Crystal & Symmetry & Theory & Mean nearest-neighbor separation [angstrom] & a-axis lattice constant [angstrom] & Average In-site bond length (12 nearest neighbors) [angstrom] & expt. \\
\hline
cubic LuIn$_3$ & Pm-3m & DFT-PBE & 3.261 & 4.612 & 3.261 & a = 4.553 Å (diffraction) \\